Simulation summary

[r2SCAN] MgZn₂O₃ (P6₃mc), at 6 GPa: mh* (harmonic average over directions) = 1.076 m_0
[HSE06@PBE] Li₂CdGeO₄ (C2/m), on the lattice of Li2ZnGeO4: calculated lowest direct band-gap energy E_dir = 4.089 eV
[HSE06@PBE] ordered CsSnBr₁.₅I₁.₅ (Pmmm), +1.5% biaxial strain in the (001) plane, other dimensions held: calculated energy band gap = 1.11 eV; vs measured: unstrained CsSnBr1.5I1.5 (alloy, Pm-3m): band gap = 1.56 eV (diffuse reflectance)
[PET-OMat-S (machine-learned potential)] Mg₁₄CuCoO₁₆ (P4/mmm), -4.5% biaxial strain in the (001) plane, other dimensions held: strain-induced change in total energy = 48.31 meV atom⁻¹, average in-plane stress (tensile positive) = -20.47 GPa